Calculated properties

LDA run on MnCsI3 in P63/mmc finished: maximum atom-resolved spin moment = 4.168 Bohr magnetons; vs experimental value: ordered moment 3.7 μB (powder, for Mn, neutron diffraction)
r²SCAN run on CdNi11O16 in P-4m2 finished: maximum atom-resolved spin moment = 1.780 Bohr magnetons
GGA-PBE run on Fe3MgC2 in P6/mmm finished: maximum atom-resolved spin moment = 0.500 Bohr magnetons
PBE+D3(BJ) run on CrBr2 in C2/m (remark: not the ground state) finished: maximum atom-resolved spin moment = 3.675 Bohr magnetons, total energy with respect to the P42/mnm structure = -3.77 meV per atom